{"formula": "tetragonal WPt3", "sg": "I4/mmm, No. 139", "xc": "RPBE", "calculated E_gap [eV]": 0.00}
{"formula": "hexagonal AlB2N3", "sg": "P6_3/mmc, No. 194", "xc": "PBEsol", "calculated E_gap [eV]": 0.00}
{"formula": "rhombohedral Li2TiWF12", "sg": "R-3m, No. 166", "case": "ε_biax = +1.5% in the (0001) plane", "xc": "PBE+D3(BJ)", "calculated E_gap [eV]": 2.76}
{"formula": "MgCd2ZnSe4", "sg": "Pm", "xc": "mBJ", "calculated E_gap [eV]": 2.31}
{"formula": "hexagonal YHf2Zr", "sg": "P-6m2, No. 187", "xc": "PBEsol", "calculated E_gap [eV]": 0.00}
{"formula": "hexagonal W5Mo2N7", "sg": "P-6m2, No. 187", "case": "+2% strain along [0001], no Poisson relaxation", "xc": "MS2", "calculated E_gap [eV]": 0.00}
{"formula": "B2 GaNi", "xc": "r2SCAN", "calculated E_gap [eV]": 0.00}
{"formula": "HfSi2O6", "sg": "C2/c", "xc": "HSE06", "calculated E_gap [eV]": 7.32}
{"formula": "Ge4SSe2Te", "sg": "Pm", "case": "-1% biaxial strain in the (001) plane", "xc": "PBE0@PBE", "calculated E_gap [eV]": 1.51}
{"formula": "cubic PbHfO3", "sg": "Pm-3m, No. 221", "lab value": "PbHfO3 (perovskite, Pbam): band gap 3.4 eV (optical measurement)", "xc": "LDA", "calculated E_gap [eV]": 2.39}
{"formula": "CuAl2-type Zr2Rh", "case": "ε_biax = -2.25% in the (001) plane", "lab value": "unstrained Zr2Rh (I4/mcm): band gap 0 eV (a metal, no gap)", "xc": "PBEsol+SOC", "calculated E_gap [eV]": 0.00}
{"formula": "ScSnGeSbSe5", "sg": "P3m1", "case": "-2% biaxial strain in the (0001) plane", "xc": "r2SCAN", "calculated E_gap [eV]": 0.33}